Simulation summary

Within hybrid DFT (HSE06), ordered Ga0.25Sc0.25In0.5N (Cmmm) (remark: without LO-TO splitting) is found to have an ω_max(Γ) of 659 cm-1.

rock-salt tantalum(IV) carbide (-1.5% uniaxial deformation along [111]) was studied in DFT (r2SCAN) (remark: without LO-TO splitting), where its ω_max(Γ) equals 553 cm-1.

Rb2Ag2TiSe4 (C222) was studied in DFT (r2SCAN) (remark: without LO-TO splitting), where its ω_max(Γ) equals 325 cm-1.

BaLu2O4 (Cmcm) was studied in DFT (r2SCAN) (remark: without LO-TO splitting), where its ω_max(Γ) equals 599 cm-1.

Within DFT (r2SCAN), ZnTe (zinc telluride) (P3m1) (remark: without LO-TO splitting) is found to have an ω_max(Γ) of 203 cm-1. Experiment gives ZnTe (zinc blende, F-43m) a highest zone-centre phonon of 177 cm⁻¹ (single crystal, 300 K, off-resonance Raman).

Rb2PdH6 (Fm-3m) was studied in DFT-PBEsol (remark: without LO-TO splitting), where its ω_max(Γ) equals 1951 cm-1.

Within DFT-PBEsol, SnSi6C (Pm) (-2.25% biaxial strain in the (100) plane, other dimensions held) (remark: without LO-TO splitting) is found to have an ω_max(Γ) of 760 cm-1.

CaMg3H4As4 (P2) was studied in DFT (r2SCAN) (remark: doubtful: it relaxed to a cell whose proportions differ from the given one's by over 8%; without LO-TO splitting), where its ω_max(Γ) equals 2139 cm-1.

HgZn5S3Te3 (P3m1) was studied in DFT-PBEsol (remark: without LO-TO splitting), where its ω_max(Γ) equals 321 cm-1.

Within DFT-PBEsol, Pt5Ag (P4/mmm) (remark: without LO-TO splitting) is found to have an ω_max(Γ) of 193 cm-1.

Within SG4, BaMgSe2 (P63/mmc) (remark: without LO-TO splitting) is found to have an ω_max(Γ) of 275 cm-1.

SnPb3S3Se (R3m) was studied in DFT-PBEsol (remark: without LO-TO splitting), where its ω_max(Γ) equals 227 cm-1.

Within DFT-PBEsol, β-HfMo2O8 (C2/c) (remark: without LO-TO splitting) is found to have an ω_max(Γ) of 1004 cm-1.

Within DFT (r2SCAN), Mg2LaCuP3 (P63/mmc) (remark: without LO-TO splitting) is found to have an ω_max(Γ) of 380 cm-1.

FeGaPb (F-43m) was studied in PET-OMat-S (machine-learned potential) (remark: not the ground state; without LO-TO splitting), where its ω_max(Γ) equals 150 cm-1.

ZrCoNiSi2 (I-4m2) was studied in SevenNet-0 (machine-learned potential) (remark: without LO-TO splitting), where its ω_max(Γ) equals 471 cm-1.

Within HISS, Ti2Hg (I4/mmm) (remark: without LO-TO splitting) is found to have an ω_max(Γ) of 290 cm-1.

BaRh2Zn (R-3m) was studied in DFT-PBEsol (remark: without LO-TO splitting), where its ω_max(Γ) equals 232 cm-1.

Within r²SCAN+D3(BJ), LiYCl4 (C2/m) (remark: without LO-TO splitting) is found to have an ω_max(Γ) of 312 cm-1.

Within MACE-MPA-0 (machine-learned potential), ZrTiAs (I4/mmm) (at 5 GPa) (remark: without LO-TO splitting) is found to have an ω_max(Γ) of 316 cm-1.

wolframite-type GaTaO4 (P2/c) was studied in MACE-MPA-0+D3(BJ) (machine-learned potential) (remark: without LO-TO splitting), where its ω_max(Γ) equals 812 cm-1.

anti-CdI2-type dititanium monoxide was studied in BEEF-vdW (remark: without LO-TO splitting), where its ω_max(Γ) equals 473 cm-1.

Within DFT (LDA), CsCuC2 (P4/mmm) (remark: without LO-TO splitting) is found to have an ω_max(Γ) of 1997 cm-1. As measured, CsCuC2 (P42/mmc) has a highest zone-centre phonon of 1945 cm⁻¹ (powder, Raman).

NiHf (P21/m) was studied in SevenNet-l3i5 (machine-learned potential) (remark: doubtful; without LO-TO splitting), where its ω_max(Γ) equals 193 cm-1.

Within PET-OMat-S (machine-learned potential), GaInAsBi (P3m1) (constrained to the GaInAsSb lattice) (remark: without LO-TO splitting) is found to have an ω_max(Γ) of 247 cm-1.

Within HSE06+D3, Zn2SeCl2 (P-3m1) (remark: without LO-TO splitting) is found to have an ω_max(Γ) of 265 cm-1.

Within SevenNet-0 (machine-learned potential), ordered CuIn0.5Ga0.5SeS (Fmm2) (remark: without LO-TO splitting) is found to have an ω_max(Γ) of 281 cm-1.

VMo2AlC2 (P63/mmc) was studied in SevenNet-0 (machine-learned potential) (remark: without LO-TO splitting), where its ω_max(Γ) equals 627 cm-1.

Cu2HfAs2 (P-3m1) was studied in hybrid DFT (HSE06) (remark: without LO-TO splitting), where its ω_max(Γ) equals 221 cm-1.

Ba2ScTiO6 (Fm-3m) was studied in PET-OMAD-S (machine-learned potential) (remark: without LO-TO splitting), where its ω_max(Γ) equals 713 cm-1.

Fe3SnAl2 (P4/mmm) (on the lattice of Fe3GaAl2) was studied in PET-OMat-S (machine-learned potential) (remark: without LO-TO splitting), where its ω_max(Γ) equals 363 cm-1.

BaMgTe2 (Cmcm) was studied in DFT-PBEsol (remark: without LO-TO splitting), where its ω_max(Γ) equals 282 cm-1.